Relaxed structures from a DFT study of interstitial K in CdTe (F-43m)

They can include metastable forms and reference structures, such as a clean host or a free molecule. Learned potentials proposed many of the starting structures, and made any amorphous part.

A periodic cell (Cd27KTe27, charge +1), relaxed in r2SCAN+rVV10:
55
Lattice="9.7754 0 -9.7754 0 9.7754 -9.7754 9.7754 9.7754 0" pbc="T T T"
Te 11.36 11.402 -17.916
Te 14.624 14.66 -17.942
Te 17.893 17.917 -17.924
Cd 12.983 9.78 -16.301
Te 11.377 8.123 -14.679
Te 8.107 11.416 -14.657
Te 14.619 11.389 -14.666
Te 17.918 14.642 -14.686
K 14.642 14.671 -14.661
Te 14.649 17.945 -14.655
Te 11.358 14.675 -14.648
Cd 9.76 9.783 -13.111
Cd 12.997 6.527 -13.025
Cd 16.257 9.785 -13.031
Cd 19.523 13.009 -13.032
Cd 6.672 6.676 -12.9
Cd 12.853 12.919 -12.861
Te 11.379 4.861 -11.423
Te 14.641 8.135 -11.412
Te 4.85 11.409 -11.406
Te 17.887 11.393 -11.408
Te 8.111 14.668 -11.401
Te 14.65 14.665 -11.384
Te 11.374 17.919 -11.392
Te 8.23 8.232 -11.304
Te 11.3 11.309 -11.318
Cd 12.983 3.25 -9.771
Cd 9.756 6.426 -9.77
Cd 16.267 6.535 -9.777
Cd 6.413 9.771 -9.775
Cd 13.096 9.791 -9.766
Cd 19.516 9.785 -9.773
Cd 16.286 13.029 -9.767
Cd 9.752 13.099 -9.77
Cd 13.003 16.309 -9.772
Te 11.284 8.235 -8.246
Te 8.203 11.303 -8.234
Te 8.108 4.875 -8.125
Te 4.846 8.133 -8.132
Te 14.652 11.418 -8.125
Te 11.4 14.654 -8.143
Cd 6.629 12.891 -6.679
Cd 12.862 6.705 -6.649
Cd 9.761 16.297 -6.552
Cd 6.516 0.017 -6.526
Cd 3.243 3.274 -6.493
Cd 9.745 3.264 -6.504
Cd 6.485 6.526 -6.505
Cd 9.748 9.781 -6.441
Te 4.861 4.895 -4.873
Te 8.106 8.139 -4.874
Te 11.396 11.398 -4.878
Cd 6.484 3.277 -3.247
Cd 9.732 6.544 -3.231
Cd 12.998 9.779 -3.231

A periodic cell (Cd64KTe64, charge +1), relaxed in r2SCAN+rVV10:
129
Lattice="-13.0339 0 13.0339 0 13.0339 13.0339 -13.0339 13.0339 0" pbc="T T T"
Cd -0.006 0.005 0.007
Cd -6.494 6.5 0.013
Cd -9.782 9.787 0.012
Cd -3.252 0.004 3.248
Cd -6.5 3.258 3.259
Cd -0.007 3.252 3.252
Cd -9.771 6.516 3.264
Cd -3.255 6.502 3.263
Cd -13.028 9.784 3.254
Cd -6.517 9.77 3.265
Cd -9.784 13.029 3.26
Te -4.886 4.886 4.892
Te -8.143 8.14 4.89
Te -11.401 11.397 4.888
Te -14.663 14.657 4.885
Cd -6.49 0.017 6.497
Cd -9.77 3.26 6.517
Cd -3.253 3.259 6.506
Cd -13.023 6.513 6.515
Cd -6.516 6.513 6.518
Cd -0.01 6.51 6.513
Cd -16.272 9.784 6.487
Cd -9.773 9.77 6.516
Cd -3.266 9.772 6.52
Cd -13.033 13.027 6.504
Cd -6.52 13.025 6.517
Cd -9.795 16.279 6.5
Te -8.143 4.883 8.146
Te -11.4 8.14 8.143
Te -4.89 8.142 8.146
Te -14.656 11.394 8.136
Te -8.147 11.399 8.145
Te -11.405 14.65 8.138
Te -17.917 14.672 8.142
Te -14.673 17.926 8.144
Cd -16.248 13.068 9.733
Cd -13.072 16.253 9.734
Cd -9.785 0.012 9.795
Cd -13.029 3.252 9.783
Cd -6.516 3.261 9.773
Cd -9.773 6.512 9.772
Cd -3.269 6.517 9.777
Cd -13.029 9.767 9.769
Cd -6.518 9.772 9.773
Cd -0.021 9.796 9.797
Cd -9.776 13.024 9.771
Cd -3.264 13.033 9.783
Cd -6.514 16.282 9.78
Cd -19.363 9.939 9.925
Cd -9.944 19.399 9.953
Te -11.4 4.883 11.4
Te -14.656 8.132 11.395
Te -8.147 8.142 11.4
Te -11.404 11.396 11.398
Te -4.89 11.399 11.4
Te -21.177 14.668 11.404
Te -14.66 14.663 11.417
Te -8.142 14.65 11.398
Te -17.927 17.921 11.404
Te -14.676 21.184 11.404
Te -17.803 11.508 11.511
Te -11.519 17.805 11.521
Cd -9.784 3.255 13.033
Cd -13.032 6.501 13.027
Cd -6.521 6.517 13.027
Cd -9.774 9.772 13.024
Cd -3.264 9.784 13.034
Cd -13.024 13.023 13.024
Cd -6.506 13.031 13.028
Cd -16.3 16.297 13.026
Cd -3.254 16.284 13.034
Cd -16.247 9.728 13.071
Cd -19.582 13.063 13.068
Cd -9.732 16.253 13.074
Cd -13.074 19.59 13.073
Te -14.664 4.882 14.659
Te -17.918 8.138 14.675
Te -11.405 8.139 14.65
Te -21.181 11.4 14.672
Te -14.662 11.414 14.663
Te -8.143 11.401 14.651
Te -24.438 14.66 14.665
Te -17.91 14.659 14.663
Te -11.417 14.663 14.66
Te -4.886 14.659 14.658
Te -21.188 17.924 14.655
Te -14.662 17.907 14.661
Te -8.134 17.922 14.673
Te -17.926 21.181 14.656
Te -11.398 21.182 14.669
Te -14.663 24.435 14.662
Cd -9.796 6.502 16.279
Cd -13.071 9.732 16.255
Cd -6.506 9.789 16.274
Cd -16.3 13.023 16.301
Cd -9.733 13.072 16.253
Cd -19.594 16.251 16.251
Cd -13.026 16.297 16.299
Cd -16.258 19.585 16.254
Te -11.509 11.51 17.81
Te -17.814 17.806 17.808
Te -14.671 8.139 17.927
Te -17.925 11.397 17.925
Te -21.187 14.653 17.924
Te -14.663 14.661 17.911
Te -8.136 14.669 17.922
Te -24.45 17.919 17.92
Te -11.397 17.918 17.922
Te -21.185 21.182 17.895
Te -14.648 21.176 17.916
Te -17.916 24.438 17.911
Cd -9.933 9.958 19.393
Cd -19.392 19.383 19.369
Cd -13.067 13.067 19.587
Cd -16.257 16.253 19.589
Te -14.674 11.404 21.184
Te -17.929 14.655 21.183
Te -11.396 14.664 21.183
Te -21.187 17.906 21.174
Te -14.65 17.918 21.18
Te -24.458 21.193 21.185
K -21.176 21.18 21.177
Te -17.893 21.169 21.164
Te -21.169 24.466 21.181
Cd -16.279 19.526 22.815
Te -14.663 14.658 24.436
Te -17.92 17.912 24.436
Te -24.439 24.441 24.447
Te -21.166 21.184 24.457

A periodic cell (Cd27KTe27, charge +1), relaxed in HSE06:
55
Lattice="9.7754 0 -9.7754 0 9.7754 -9.7754 9.7754 9.7754 0" pbc="T T T"
Te 11.36 11.402 -17.916
Te 14.624 14.66 -17.942
Te 17.893 17.917 -17.924
Cd 12.983 9.78 -16.301
Te 11.377 8.123 -14.679
Te 8.107 11.416 -14.657
Te 14.619 11.389 -14.666
Te 17.918 14.642 -14.686
K 14.642 14.671 -14.661
Te 14.649 17.945 -14.655
Te 11.358 14.675 -14.648
Cd 9.76 9.783 -13.111
Cd 12.997 6.527 -13.025
Cd 16.257 9.785 -13.031
Cd 19.523 13.009 -13.032
Cd 6.672 6.676 -12.9
Cd 12.853 12.919 -12.861
Te 11.379 4.861 -11.423
Te 14.641 8.135 -11.412
Te 4.85 11.409 -11.406
Te 17.887 11.393 -11.408
Te 8.111 14.668 -11.401
Te 14.65 14.665 -11.384
Te 11.374 17.919 -11.392
Te 8.23 8.232 -11.304
Te 11.3 11.309 -11.318
Cd 12.983 3.25 -9.771
Cd 9.756 6.426 -9.77
Cd 16.267 6.535 -9.777
Cd 6.413 9.771 -9.775
Cd 13.096 9.791 -9.766
Cd 19.516 9.785 -9.773
Cd 16.286 13.029 -9.767
Cd 9.752 13.099 -9.77
Cd 13.003 16.309 -9.772
Te 11.284 8.235 -8.246
Te 8.203 11.303 -8.234
Te 8.108 4.875 -8.125
Te 4.846 8.133 -8.132
Te 14.652 11.418 -8.125
Te 11.4 14.654 -8.143
Cd 6.629 12.891 -6.679
Cd 12.862 6.705 -6.649
Cd 9.761 16.297 -6.552
Cd 6.516 0.017 -6.526
Cd 3.243 3.274 -6.493
Cd 9.745 3.264 -6.504
Cd 6.485 6.526 -6.505
Cd 9.748 9.781 -6.441
Te 4.861 4.895 -4.873
Te 8.106 8.139 -4.874
Te 11.396 11.398 -4.878
Cd 6.484 3.277 -3.247
Cd 9.732 6.544 -3.231
Cd 12.998 9.779 -3.231

A periodic cell (Cd27KTe27, net moment 1 μB), relaxed in HSE06:
55
Lattice="9.7754 0 -9.7754 0 9.7754 -9.7754 9.7754 9.7754 0" pbc="T T T"
Te 11.364 11.404 -17.914
Te 14.631 14.665 -17.931
Te 17.892 17.915 -17.923
Cd 12.993 9.782 -16.296
Te 11.38 8.125 -14.679
Te 8.109 11.418 -14.659
Te 14.622 11.398 -14.664
Te 17.909 14.648 -14.686
K 14.64 14.669 -14.662
Te 14.647 17.942 -14.657
Te 11.367 14.677 -14.645
Cd 9.758 9.782 -13.106
Cd 13 6.526 -13.028
Cd 16.256 9.785 -13.035
Cd 19.519 13.018 -13.037
Cd 6.679 6.687 -12.885
Cd 12.843 12.899 -12.854
Te 11.381 4.86 -11.421
Te 14.641 8.134 -11.413
Te 4.85 11.412 -11.407
Te 17.886 11.397 -11.408
Te 8.111 14.666 -11.402
Te 14.644 14.667 -11.393
Te 11.375 17.918 -11.394
Te 8.232 8.242 -11.295
Te 11.284 11.298 -11.303
Cd 12.994 3.254 -9.766
Cd 9.754 6.431 -9.769
Cd 16.267 6.529 -9.777
Cd 6.415 9.774 -9.773
Cd 13.089 9.789 -9.767
Cd 19.518 9.785 -9.772
Cd 16.277 13.034 -9.77
Cd 9.75 13.097 -9.771
Cd 13.005 16.304 -9.77
Te 11.275 8.244 -8.253
Te 8.214 11.294 -8.246
Te 8.108 4.874 -8.124
Te 4.847 8.133 -8.131
Te 14.651 11.417 -8.126
Te 11.397 14.656 -8.141
Cd 12.85 6.71 -6.663
Cd 6.64 12.873 -6.691
Cd 6.513 0.016 -6.522
Cd 3.242 3.273 -6.498
Cd 9.753 3.268 -6.501
Cd 6.486 6.526 -6.506
Cd 9.758 16.295 -6.542
Cd 9.747 9.78 -6.445
Te 4.861 4.891 -4.876
Te 8.106 8.138 -4.874
Te 11.395 11.402 -4.879
Cd 6.485 3.275 -3.247
Cd 9.734 6.537 -3.237
Cd 13.001 9.781 -3.236

A periodic cell (Cd27KTe27, charge +1), relaxed in DD-RSH-CAM:
55
Lattice="9.7754 0 -9.7754 0 9.7754 -9.7754 9.7754 9.7754 0" pbc="T T T"
Te 11.36 11.402 -17.916
Te 14.624 14.66 -17.942
Te 17.893 17.917 -17.924
Cd 12.983 9.78 -16.301
Te 11.377 8.123 -14.679
Te 8.107 11.416 -14.657
Te 14.619 11.389 -14.666
Te 17.918 14.642 -14.686
K 14.642 14.671 -14.661
Te 14.649 17.945 -14.655
Te 11.358 14.675 -14.648
Cd 9.76 9.783 -13.111
Cd 12.997 6.527 -13.025
Cd 16.257 9.785 -13.031
Cd 19.523 13.009 -13.032
Cd 6.672 6.676 -12.9
Cd 12.853 12.919 -12.861
Te 11.379 4.861 -11.423
Te 14.641 8.135 -11.412
Te 4.85 11.409 -11.406
Te 17.887 11.393 -11.408
Te 8.111 14.668 -11.401
Te 14.65 14.665 -11.384
Te 11.374 17.919 -11.392
Te 8.23 8.232 -11.304
Te 11.3 11.309 -11.318
Cd 12.983 3.25 -9.771
Cd 9.756 6.426 -9.77
Cd 16.267 6.535 -9.777
Cd 6.413 9.771 -9.775
Cd 13.096 9.791 -9.766
Cd 19.516 9.785 -9.773
Cd 16.286 13.029 -9.767
Cd 9.752 13.099 -9.77
Cd 13.003 16.309 -9.772
Te 11.284 8.235 -8.246
Te 8.203 11.303 -8.234
Te 8.108 4.875 -8.125
Te 4.846 8.133 -8.132
Te 14.652 11.418 -8.125
Te 11.4 14.654 -8.143
Cd 6.629 12.891 -6.679
Cd 12.862 6.705 -6.649
Cd 9.761 16.297 -6.552
Cd 6.516 0.017 -6.526
Cd 3.243 3.274 -6.493
Cd 9.745 3.264 -6.504
Cd 6.485 6.526 -6.505
Cd 9.748 9.781 -6.441
Te 4.861 4.895 -4.873
Te 8.106 8.139 -4.874
Te 11.396 11.398 -4.878
Cd 6.484 3.277 -3.247
Cd 9.732 6.544 -3.231
Cd 12.998 9.779 -3.231

A periodic cell (Cd27KTe27, net moment 1 μB), relaxed in DD-RSH-CAM:
55
Lattice="9.7754 0 -9.7754 0 9.7754 -9.7754 9.7754 9.7754 0" pbc="T T T"
Te 11.364 11.405 -17.914
Te 14.63 14.666 -17.921
Te 17.891 17.915 -17.922
Cd 12.995 9.785 -16.294
Te 11.38 8.124 -14.681
Te 8.108 11.42 -14.66
Te 14.621 11.409 -14.664
Te 17.899 14.648 -14.686
K 14.64 14.669 -14.662
Te 14.648 17.933 -14.656
Te 11.378 14.678 -14.645
Cd 9.757 9.782 -13.108
Cd 13 6.525 -13.028
Cd 16.253 9.788 -13.038
Cd 19.516 13.02 -13.04
Cd 6.683 6.689 -12.882
Cd 12.84 12.896 -12.851
Te 11.382 4.858 -11.422
Te 14.643 8.133 -11.414
Te 4.849 11.414 -11.408
Te 17.886 11.398 -11.409
Te 8.11 14.668 -11.402
Te 14.645 14.668 -11.403
Te 11.375 17.918 -11.395
Te 8.238 8.247 -11.29
Te 11.278 11.292 -11.298
Cd 12.996 3.256 -9.763
Cd 9.754 6.428 -9.769
Cd 16.265 6.526 -9.774
Cd 6.413 9.773 -9.773
Cd 13.091 9.789 -9.767
Cd 19.517 9.784 -9.772
Cd 16.275 13.036 -9.773
Cd 9.75 13.098 -9.771
Cd 13.007 16.301 -9.773
Te 11.27 8.25 -8.259
Te 8.22 11.288 -8.252
Te 8.107 4.872 -8.123
Te 4.845 8.132 -8.13
Te 14.653 11.419 -8.124
Te 11.398 14.658 -8.14
Cd 12.847 6.712 -6.666
Cd 6.642 12.87 -6.694
Cd 6.51 0.013 -6.52
Cd 3.242 3.273 -6.498
Cd 9.755 3.269 -6.499
Cd 6.486 6.526 -6.506
Cd 9.755 16.292 -6.541
Cd 9.747 9.779 -6.443
Te 4.861 4.892 -4.875
Te 8.105 8.137 -4.872
Te 11.396 11.403 -4.877
Cd 6.485 3.274 -3.247
Cd 9.737 6.535 -3.239
Cd 13.003 9.778 -3.238
